WC run on Ir₂MnGa (space group P4/mmm) finished: calculated energy band gap = 0.00 eV
r2SCAN+D3(BJ) run on V3Se2Te4 (space group P3m1), on the lattice of Mo3Se2Te4 finished: mean NN distance = 2.625 angstrom, mean bond length between the V site and its 6 nearest neighbours = 2.625 angstrom
PET-OMAD-S (machine-learned potential) run on Ba3Mg2Cu2As4 (space group P-3m1), +1% uniaxial strain along [11-20] finished: volume per atom = 25.4 Å³/atom
DFT (PBEsol) run on PtCo₇ (space group Fm3̄m), +3% biaxial strain parallel to (001), zero out-of-plane strain finished: calculated energy band gap = 0.00 eV
r2SCAN meta-GGA run on Co₈WNbTa₂ (space group P4̄m2) finished: unit-cell parameter a = 4.694 angstrom, c = 6.645 angstrom, density ρ = 12.59 g/cm3, mean NN distance = 2.456 angstrom
LDA+U run on FeTlCl₆ (space group R3̄), ++− spin pattern finished: magnetic moment = 0.21 μB/atom
r2SCAN meta-GGA run on zinc-blende ZnS (space group F4̄3m) finished: calculated E_g (direct) = 2.719 eV [experiment: band gap = 3.6 eV (β, 0 K)]
DFT (PBEsol) run on MoHf₄ (space group R3̄m) (remark: without LO-TO splitting) finished: highest-frequency Γ mode without LO–TO splitting = 192 cm^-1
DFT (PBEsol) run on Ru3Co3Ni2 (space group Immm) finished: D(E) averaged from about 0.2 eV below to about 0.2 eV above E_F = 1.390 states/eV per atom, spin polarization ratio near the Fermi energy = -11.31 %, VRH shear modulus G = 144.3 GPa, isotropic Young's modulus in the Voigt–Reuss–Hill (VRH) scheme = 368.0 GPa, maximum atom-resolved spin moment = 0.927 μ_B, Hill-averaged Poisson ratio = 0.275
r2SCAN meta-GGA run on Cr₄SbP₇ (space group P1), pressurized to 5 GPa finished: volume per atom = 13.1 Å³/atom
optB88-vdW run on LaPO4 (space group I41/a) finished: calculated E_g (direct) = 4.442 eV [experiment: LaPO4 (P21/c): optical gap = 8.0 eV (host exciton creation energy near 10 K)]
rev-vdW-DF2 run on GaZnLa (space group Imma) finished: D(E) averaged from about 0.2 eV below to about 0.2 eV above E_F = 0.522 states/eV per atom
MACE-MPA-0 (machine-learned potential) run on Ga₂CoIr₂FeZr₂ (space group P4̄m2) finished: bulk modulus = 180 GPa
PET-OMat-S+D3(BJ) (machine-learned potential) run on C56H62Si2 (space group P-1) (remark: doubtful: the cell isn't fully relaxed) finished: volume per atom = 8.9 Å³/atom [experiment: volume = 9.25 Å³/atom (100 K, diffraction)]
r2SCAN meta-GGA run on Cs2ScI5 (space group P4/mmm), +1.5% uniaxial strain along [001] finished: E_strain = 0.961 meV atom⁻¹, applied uniaxial stress (σ > 0 for tension) = 0.423 GPa
HSE06 hybrid DFT run on NbYSrBaO₆ (space group I4̄) finished: E_form = -3.26 eV atom⁻¹